Simulation summary

We ran GGA-PBEsol on the (100) face of Cs2PbF2Cl2 (space group #139) (slab thickness = 9.7 Å) and found that its surface formation energy is 0.17 J/m^2.

We ran MGGAC on a (101)-oriented slab of Mg5Y (~13 Å thick ({301} of the parent tetragonal lattice), outermost Mg replaced by Ag) and found that its E_vac − E_F is 3.81 eV.

We ran DFT-LDA on Ni2Al5 (space group #15) and found that its calculated bandgap energy is 0.00 eV.

When zinc at the palladium position in VPd12 (space group #204) (1 out of 24) is calculated with SevenNet-0 (machine-learned potential), the substitutional energy is -1.03 eV.

We ran r²SCAN on Ga substituting for Co in CoNi3Al4 (space group C2/m) (1 in 4) and found that its DOS near E_F (about ±0.4 eV) is 0.377 states/eV per atom, its electron spin polarization in an energy window around E_F is -13.16 %, its total spin moment per cell is 3.689 μB and its highest spin moment of any atom is 1.168 μB.

We ran r²SCAN on C40 niobium disilicide (space group #181) and found that its a-axis lattice constant is 4.796 Å, its cell parameter along the c axis is 6.578 Å, its mass density is 5.668 g/cm^3, its mean NN distance is 2.576 Å and its min. internuclear distance is 2.557 Å. When it is measured, a = 4.795, c = 6.589 Å (CrSi2 type) and the density is 5.659 g/cm³ (X-ray).

We ran r²SCAN on Ti5MoCu2 (space group #139) and found that its volume is 15.3 Å³ per atom.

When a neutral lithium interstitial defect in rubidium metaarsenite (space group #57) (supercell size: 32 atoms, reference: pure elements) is calculated with PET-OMat-S (machine-learned potential), the energy of formation is -0.25 eV.

When Y3LaO6 (space group R-3) is calculated with LAK (remark: doubtful: it includes the strain energy of another functional's geometry), the formation energy from the elements is -3.81 eV per atom.

We ran r2SCAN+D3(BJ)+SOC on a neutral Nb vacancy in NbW7 (space group R-3m) (32-atom cell, Nb-rich) (remark: doubtful: it includes the strain energy of another functional's geometry) and found that its energy of formation is 4.45 eV.

When Al substituting for Pt in BaPt4Ge12 (space group Im-3) (1 in 8) is calculated with r²SCAN, the DOS near E_F (about ±0.4 eV) is 0.448 states/eV per atom.

When the (10-10) surface of Rh7Co2 (space group P-31m) (7.9 Å film) is calculated with r²SCAN (remark: not the ground state), the mean NN distance is 2.500 Å, the slab thickness between the outermost nuclei is 6.445 Å and the min. internuclear distance is 2.403 Å.

When the (100) surface of MnPdP (space group P4/nmm) (3.6 Å film) is calculated with r²SCAN, the surface formation energy is 1.09 J/m^2.

When the neutral arsenic vacancy (8-fold site) in KBe4As3 (space group #123) (supercell size: 32 atoms, reference: pure elements) is calculated with PET-OMat-S (machine-learned potential), the energy of formation is 2.68 eV.

We ran r2SCAN+SOC on Ir4Rh4Zn4AlIn3 (space group #215) (remark: doubtful: it includes the strain energy of another functional's geometry) and found that its energy relative to the composition-weighted average of IrRhZnAl and IrRhZnIn in their P-43m forms is 32.78 meV per atom.

When cesium manganese bromide (space group #194) is calculated with SevenNet-l3i5 (machine-learned potential) (remark: not the ground state), the volume is 35.0 Å³ per atom. Experiment gives it a volume of 32.76 Å³/atom (diffraction).

When Sc5Ru4In (space group #123) is calculated with GGA-PBEsol (remark: without LO-TO splitting), the highest optical phonon frequency at Γ is 316 cm⁻¹.

We ran MS1 on molybdenum at the tantalum position in wolframite-type scandium tantalate (1 out of 4) and found that its calculated widest gap in the density of states around E_F is 2.133 eV and its calculated HOMO-LUMO energy gap ΔE_HL is 0.954 eV.

We ran GGA-PBEsol on the (11-20) face of Pt3Cu4Al (space group #160) (slab thickness = 6.8 Å) and found that its E_vac − E_F is 4.80 eV.

We ran MS1 on NbWS2Se2 (space group P3m1) and found that its DOS near E_F (about ±0.4 eV) is 0.366 states/eV per atom.

When Al2MnWO8 (space group Cmmm) is calculated with PET-OMat-S (machine-learned potential) (remark: without LO-TO splitting), the highest optical phonon frequency at Γ is 850 cm⁻¹.

We ran HSE on the neutral palladium vacancy (site 2 of 3) in Pd3NiSi4 (space group #6) (32-atom simulation cell) and found that its DOS near E_F (about ±0.4 eV) is 0.232 states/eV per atom.

When chromium at the vanadium position in MgV2P2O10 (space group #12) (1 out of 6) is calculated with BEEF-vdW, the total spin moment per cell is 6.999 μB and the highest spin moment of any atom is 1.941 μB.

When spinel cadmium indate is calculated with SCAN+rVV10, the volume is 13.9 Å³ per atom. When it is measured, the volume is 13.75 Å³/atom (diffraction).